Simulation summary

We ran DFT-PBE on La2ScTiO6 [I4/m, No. 87] and found that its cell length a is 5.628 angstrom, its lattice parameter c is 8.147 angstrom, its density is 6.006 g/cc and its avg. NN distance rNN is 2.117 angstrom.
When Ga3AlPAs3 [R3m] (+1% biaxial strain in the (0001) plane) is calculated with DFT-PBEsol, the cell length a is 4.006 angstrom, the lattice parameter c is 38.70 angstrom, the density is 4.555 g/cc, the avg. NN distance rNN is 2.425 angstrom, the d_min(Ga–first shell) is 2.357 angstrom and the maximum first-shell Ga–neighbour separation r_max is 2.456 angstrom.
We ran DFT-PBE on Sn8S2Se3Te3 [Pmm2, No. 25] (biaxially strained by +1% in the (010) plane) and found that its cell length a is 4.390 angstrom, its b is 8.635 angstrom, its lattice parameter c is 12.70 angstrom, its density is 5.634 g/cc, its avg. NN distance rNN is 2.887 angstrom and its d_min(Te–first shell) is 3.041 angstrom.
We ran DFT-PBEsol on CdHgPBr [Pmm2, No. 25] (under 2 GPa pressure) and found that its cell length a is 4.385 angstrom, its b is 4.442 angstrom, its lattice parameter c is 5.678 angstrom, its density is 6.364 g/cc, its avg. NN distance rNN is 2.507 angstrom and its d_min(Cd–first shell) is 2.467 angstrom.
We ran DFT-PBE on quartz-type GaAsO4 and found that its cell length a is 5.115 angstrom, its lattice parameter c is 11.66 angstrom, its density is 3.936 g/cc, its avg. NN distance rNN is 1.740 angstrom, its d_min(O–first shell) is 1.716 angstrom and its maximum first-shell O–neighbour separation r_max is 1.861 angstrom. Measurements on it find a = 4.993, c = 11.366 Å (293 K, diffraction) and a density of 4.2 g/cm³ (hexagonal).
When Ge2As2Te5 [P-3m1, No. 164] (P-3m1-type order, 29% pairs of dissimilar atoms) is calculated with rev-vdW-DF2, the cell length a is 4.155 angstrom, the lattice parameter c is 16.59 angstrom, the density is 6.248 g/cc and the avg. NN distance rNN is 2.918 angstrom. In the lab, Ge2As2Te5 (trigonal, P-3m1) shows a = 4.084, c = 17.01 Å and a density of 6.3 g/cm³ (X-ray density).
When Al2SbBi [R3m, No. 160] is calculated with DFT (LDA), the cell length a is 4.393 angstrom, the lattice parameter c is 21.53 angstrom, the density is 5.326 g/cc and the avg. NN distance rNN is 2.675 angstrom.
When Eu4PdSn [F-43m, No. 216] is calculated with PBE+U, the cell length a is 14.79 angstrom.
When Ga-I (biaxially strained by -1% in the (100) plane) is calculated with DFT-PBEsol (remark: doubtful: the k-mesh, or the interpolation on it, may be too coarse), the cell length a is 4.588 angstrom, the density is 6.029 g/cc, the avg. NN distance rNN is 2.479 angstrom, the d_min(Ga–first shell) is 2.479 angstrom, the maximum first-shell Ga–neighbour separation r_max is 2.802 angstrom and the relative change in the (100) interplanar spacing is 0.884 %. Experimentally, Ga (Cmce) has a = 4.521, b = 7.662, c = 4.527 Å (293 K, on the paper's own axes). Experimentally, unstrained Ga (face-centred orthorhombic, Cmce) has a density of 5.91 g/cm³ (293 K).
When Pt3TeSe5 [P3m1, No. 156] (biaxially strained by +1.6% in the (0001) plane) is calculated with r2SCAN+D3(BJ), the cell length a is 3.850 angstrom, the lattice parameter c is 14.99 angstrom, the density is 9.556 g/cc, the avg. NN distance rNN is 2.558 angstrom, the d_min(Pt–first shell) is 2.541 angstrom and the maximum first-shell Pt–neighbour separation r_max is 2.629 angstrom.
We ran DFT-PBE on B1 PbS and found that its cell length a is 6.006 angstrom, its density is 7.335 g/cc and its avg. NN distance rNN is 3.003 angstrom. In experiments on it, a = 5.94 Å (cubic) and the density is 7.59 g/cm³ (cubic, 293 K).
We ran DFT-PBEsol on TaMo [Pm-3m] and found that its cell length a is 3.197 angstrom, its density is 14.07 g/cc and its avg. NN distance rNN is 2.769 angstrom.
When Mg2Ni2Ta2O9 [P-3c1, No. 165] is calculated with PBE+U, the cell length a is 5.190 angstrom and the lattice parameter c is 14.10 angstrom.
We ran DFT-PBE on NbWMo2 [Cmm2, No. 35] (ε_[100] = -3%, uniaxial) and found that its cell length a is 3.097 angstrom, its b is 4.565 angstrom, its lattice parameter c is 9.134 angstrom, its density is 12.06 g/cc, its avg. NN distance rNN is 2.721 angstrom and its d_min(Nb–first shell) is 2.758 angstrom.
We ran DFT (r2SCAN) on Na2Sb4O11 [R-3c] (-1% biaxial strain in the (10-10) plane) and found that its cell length a is 6.265 angstrom, its lattice parameter c is 35.30 angstrom, its density is 5.946 g/cc, its avg. NN distance rNN is 2.022 angstrom, its d_min(Sb–first shell) is 1.948 angstrom and its maximum first-shell Sb–neighbour separation r_max is 2.050 angstrom.
We ran DFT-PBE on Ge2N2O [Cmc21, No. 36] and found that its cell length a is 9.459 angstrom, its b is 5.849 angstrom, its lattice parameter c is 5.193 angstrom, its density is 4.375 g/cc, its avg. NN distance rNN is 1.816 angstrom and its d_min(Ge–first shell) is 1.793 angstrom. Measurements on it find a = 9.312, b = 5.755, c = 5.105 Å (diffraction, on the paper's own axes).
We ran PBE+D3(BJ) on CdSnO2 [P4mm, No. 99] and found that its cell length a is 3.968 angstrom, its lattice parameter c is 4.326 angstrom, its density is 6.416 g/cc and its avg. NN distance rNN is 2.221 angstrom.
When InGaAl2S5O [P1, No. 1] (biaxially strained by -1.5% in the (001) plane) is calculated with DFT-PBEsol, the cell length a is 7.196 angstrom, the b is 7.641 angstrom, the lattice parameter c is 7.882 angstrom, the density is 3.750 g/cc, the avg. NN distance rNN is 2.147 angstrom and the d_min(In–first shell) is 2.085 angstrom.
When Ba2ZrTiO6 [P4/mmm, No. 123] (under 4 GPa pressure) is calculated with DFT-PBEsol, the cell length a is 4.074 angstrom, the lattice parameter c is 8.081 angstrom, the density is 6.310 g/cc, the avg. NN distance rNN is 2.160 angstrom, the d_min(Ba–first shell) is 2.813 angstrom and the maximum first-shell Ba–neighbour separation r_max is 2.926 angstrom.
When Ca2CrAs2O9 [P21/m, No. 11] is calculated with PBE+U, the cell length a is 8.085 angstrom, the b is 5.842 angstrom, the lattice parameter c is 8.522 angstrom and the ∠(a, c) of the conventional cell is 112.3 °.
When Cs2LiGaH4F2 [C2/m, No. 12] (ε_[001] = +2%, uniaxial) is calculated with DFT-PBEsol, the cell length a is 10.61 angstrom, the b is 6.008 angstrom, the lattice parameter c is 5.056 angstrom, the density is 3.963 g/cc, the avg. NN distance rNN is 2.045 angstrom and the d_min(H–first shell) is 1.725 angstrom.
When LaRu3Si2 [P6/mmm, No. 191] (biaxially strained by -0.8% in the (0001) plane) is calculated with DFT-PBEsol, the cell length a is 5.580 angstrom, the lattice parameter c is 3.603 angstrom, the density is 8.515 g/cc, the avg. NN distance rNN is 2.551 angstrom, the d_min(Ru–first shell) is 2.417 angstrom and the maximum first-shell Ru–neighbour separation r_max is 2.417 angstrom. Experimentally, unstrained LaRu3Si2 (P6/mmm) has a = 5.676, c = 3.558 Å (powder XRD at room temperature).
When TiRu2NbO8 [Cmmm, No. 65] is calculated with DFT (r2SCAN), the cell length a is 6.585 angstrom, the b is 6.598 angstrom, the lattice parameter c is 6.021 angstrom, the density is 5.978 g/cc and the avg. NN distance rNN is 1.974 angstrom.
We ran DFT-PBE on In5Bi3 [R3m] (remark: doubtful) and found that its cell length a is 8.840 angstrom.
We ran DFT-PBEsol on MgTiO3 [C2/m, No. 12] and found that its cell length a is 11.16 angstrom, its b is 2.937 angstrom, its lattice parameter c is 6.559 angstrom, its density is 3.833 g/cc, its avg. NN distance rNN is 1.894 angstrom and its ∠(a, c) of the conventional cell is 104.5 °. As measured, MgTiO3 (R-3) has a density of 4 g/cm³.
When CaAl2HfO6 [Imm2, No. 44] (under 8 GPa pressure) is calculated with DFT-PBE, the cell length a is 5.186 angstrom, the b is 7.352 angstrom, the lattice parameter c is 5.125 angstrom, the density is 6.264 g/cc, the avg. NN distance rNN is 1.926 angstrom and the d_min(Ca–first shell) is 2.179 angstrom.
We ran DFT-PBE on orthorhombic tridymite (SiO2) [C2221, No. 20] (biaxially strained by +1% in the (100) plane) and found that its cell length a is 5.076 angstrom, its b is 9.012 angstrom, its lattice parameter c is 8.470 angstrom, its density is 2.060 g/cc, its avg. NN distance rNN is 1.622 angstrom and its d_min(Si–first shell) is 1.618 angstrom. In experiments on SiO2 (C2221), a = 5.034, b = 8.755, c = 8.212 Å (diffraction, on the paper's own axes). In experiments on unstrained SiO2 (α-tridymite, C2221), the density is 2.26 g/cm³ (natural mineral).
We ran DFT-PBEsol on YCuSe2 [P21/c, No. 14] (biaxially strained by +3% in the (100) plane) and found that its cell length a is 6.252 angstrom, its b is 7.442 angstrom, its lattice parameter c is 7.187 angstrom, its density is 6.192 g/cc, its avg. NN distance rNN is 2.528 angstrom and its d_min(Se–first shell) is 2.404 angstrom. In experiments on unstrained YCuSe2 (trigonal, P-3), the density is 5.57 g/cm³ (X-ray).
When Hg2BiBr [R-3m, No. 166] (under 2 GPa pressure) is calculated with DFT-PBE, the cell length a is 4.307 angstrom, the density is 9.731 g/cc, the avg. NN distance rNN is 3.058 angstrom, the d_min(Hg–first shell) is 3.025 angstrom, the maximum first-shell Hg–neighbour separation r_max is 3.155 angstrom and the volumetric change is -5.927 %.
When LiMn3Ni2O8 [Imm2] is calculated with PBE+U, the cell length a is 5.844 angstrom, the b is 5.906 angstrom and the lattice parameter c is 8.592 angstrom.
When Sn3MgO4 [Amm2, No. 38] (biaxially strained by +1.6% in the (001) plane) is calculated with PBE+D3(BJ), the cell length a is 3.968 angstrom, the b is 7.668 angstrom, the lattice parameter c is 9.267 angstrom, the density is 5.234 g/cc, the avg. NN distance rNN is 2.125 angstrom and the d_min(O–first shell) is 2.013 angstrom.
We ran DFT-PBE on G-phase Hf6Ni16Ge7 and found that its cell length a is 11.59 angstrom. Experiment gives it a = 11.606 Å (Mg6Cu16Si7 type).